According to HSE06, rhombohedral antimony telluride (remark: without spin-orbit coupling) has a calculated electronic band gap of 0.43 eV. When Sb2Te3 (R-3m) is measured, the band gap is 0.3 eV (tetradymite, 298 K).
According to r2SCAN+rVV10, Bi₃SrRaK₃S₈ (space group R3̄m, rhombohedral) has a B0 of 46 GPa.
At the r2SCAN level, the (021) surface plane of InIr₂LaN (space group Cmcm, orthorhombic) shows a surface formation energy of 1.21 J/m^2.
At the r2SCAN level, MoTa₄CN₄ (space group C2, monoclinic) shows a magnetization M of 0.00 μB/atom.
According to r2SCANh, Ag47InS24 (space group P2/m) has a formation energy per atom of -0.15 eV per atom.
According to r2SCAN+rVV10, Cu3Ti-type SnCu₃ has a B0 of 132 GPa. In experiments on SnCu3 (Pmmn), the bulk modulus is 113.8 GPa (ultrasonic pulse-echo).
At the r2SCAN+rVV10 level, AlIn₃Sb₄ (space group P4̄3m, cubic) shows a formation energy per atom of -0.20 eV per atom.
At the Boltzmann equation in r2SCAN level, In₈Cu₁₆YB₇Se₃₂ (space group P4̄, tetragonal) (temperature: 300) shows an orientation-averaged phonon thermal conductivity at room temperature from r²SCAN Boltzmann transport calculations of 0.98 W/mK, a r2SCAN BTE phonon thermal conductivity κph in the direction of poorest heat conduction at room temperature of 0.96 W/mK, a max-to-min anisotropy ratio of the phonon thermal conductivity at room temperature from r²SCAN BTE calculations of 1.06, a mean relative spectral width of the phonon modes at room temperature from Boltzmann transport theory at the r²SCAN level of 4.12 % and a r2SCAN BTE coherent share of κ_lat at room temperature of 28.21 %.
At the PBEsol level, a neutral V_Cu center in Au₃CuTi₄ (space group Pmm2, orthorhombic) (Cu-rich growth conditions) shows a defect formation energy of 1.86 eV.
At the HSE06 level, Ta₄Ag₂O₁₁ (space group R3̄c, rhombohedral) shows an atomic volume of 12.1 Å³/atom.
According to r2SCAN+rVV10, the (011) surface plane of VCuTl₂Se₄ (space group Fddd, orthorhombic) has a surface formation energy of 0.27 J/m^2.
According to r2SCAN, Ti₃₀Si₆Sb₁₈O (space group P6̄2m, hexagonal) (nonmagnetic calculation) has a density of 6.56 g/cm^3, a cohesive energy Ec of 4.60 eV per atom and a D(EF) of 0.635 per eV per atom.
At the r2SCAN level, Sn₄CuNi₁₆PTeSe (space group I4mm, tetragonal) shows an atomic volume of 13.2 Å³/atom.
According to r2SCAN+rVV10, against HSE06's band edges, a Hᵢ center in Be₂GeSiAs₄ (space group Pc, monoclinic) has a donor CTL below the CB minimum of 0.87 eV, an acceptor transition level relative to the valence band maximum of 0.49 eV, a trap depth of the deepest defect level, relative to the nearest band edge of 0.49 eV and a formation energy of H_i⁺ at the VBM of 1.51 eV.
At the r2SCAN level, tritin tetroxide (space group P2₁/c, monoclinic) shows a magnetization M of 0.00 μB/atom.
According to r2SCAN, FeGa (space group C2/m) has a formation energy per atom of -0.04 eV per atom.